bcc indium metal by LDA (remark: doubtful) → density of states within about 0.4 eV of the Fermi level 0.532 states/eV per atom
InAlO3 (space group P63/mmc), neutral Al interstitial, 30-atom cell by LDA (remark: doubtful) → net spin moment of the cell 0.023 μB, largest spin moment on one atom 0.002 μB
rhombohedral bismuth indate (space group No. 155) by SevenNet-0 (machine-learned potential) → formation energy -1.38 eV/atom
rhombohedral Cd3Zn2S3Se2 (space group No. 160) by PBEsol → hole mass (harmonic mean over directions) 0.305 m_e
orthorhombic KMg3ZnAsO3 (space group No. 38) by WC (remark: doubtful: the cell and its end members may not have kept one structure) → energy of mixing from KZn4AsO3 and KMg4AsO3 in the P-6m2 structure -22.96 meV/atom
Ni2GeSi (space group P21) by LDA → density of states within about 0.2 eV of the Fermi level 0.342 states/eV per atom
monoclinic Sn2SSe (space group No. 11), isolated sheet, 1 layer by LDA → formation energy -0.39 eV/atom
rhombohedral ZnSiAsBi (space group No. 160), (11-20) surface plane, 8.3 Å film by PBEsol → surface energy 0.58 J/m2
MgSn2Ge3O6 (space group Pmm2) by r2SCAN+rVV10 → hole mass (harmonic mean over directions) 0.769 m_e
PdNiGe (space group P3m1), (11-20) surface, 6.1 Å film by PBE → surface energy 1.12 J/m2
triclinic TiGeSi2N4O2 (space group No. 1) by PBE → static dielectric constant 8.0
hexagonal gallium monoselenide (space group No. 194), (10-10) surface plane, 9.8 Å film by PBE → mean distance to the nearest neighbour 2.695 Å, distance between the film's outermost nuclei 8.696 Å, shortest distance between two atoms 2.651 Å
orthorhombic chromium monoarsenide (space group No. 62), (010) surface plane, 7.2 Å film by PBE → net magnetic moment 1.34 μB/atom
WGeSi (space group Cmcm) by r2SCAN+rVV10 → density of states within about 0.2 eV of the Fermi level 0.115 states/eV per atom
trigonal AlB2N3 (space group No. 156), (11-20) surface plane, 5.5 Å film by PBEsol → mean distance to the nearest neighbour 1.502 Å, distance between the film's outermost nuclei 4.862 Å, shortest distance between two atoms 1.422 Å
monoclinic Si2TeS3 (space group No. 5) by PBE0 → theoretical widest gap near the Fermi level 3.872 eV, theoretical gap between filled and empty levels 3.872 eV
hexagonal caesium magnesium chloride (space group No. 194) by LDA → theoretical band gap 4.90 eV; vs measured: band gap 8.5 eV
orthorhombic Cd2ZnTe3 (space group No. 44) by PBEsol → formation energy -0.38 eV/atom
rhombohedral LaSc2GaO6 (space group No. 146) by PBEsol (remark: doubtful) → mean electron effective mass 3.96 m_e
cubic titanium orthosilicate (space group No. 216), point defect Bi_Si, 1 in 4 by r²SCAN (remark: doubtful: it includes the strain energy of another functional's geometry) → substitution energy 7.58 eV
Ru (space group Cmcm) by PBEsol → theoretical band gap 0.00 eV; vs measured: Ru (P63/mmc): band gap 0 eV (a metal, no gap)
monoclinic MgZnO2 (space group No. 8), (010) surface plane, 4.9 Å film by PET-OMat-S+D3(BJ) (machine-learned potential) → surface energy 1.47 J/m2
InGaAsSb (space group R3m), (11-20) surface, 6.6 Å film by MACE-MPA-0 (machine-learned potential) → surface energy 0.44 J/m2
monoclinic CoAl7 (space group No. 10), (110) surface plane, 12.1 Å film by PBEsol → theoretical band gap 0.00 eV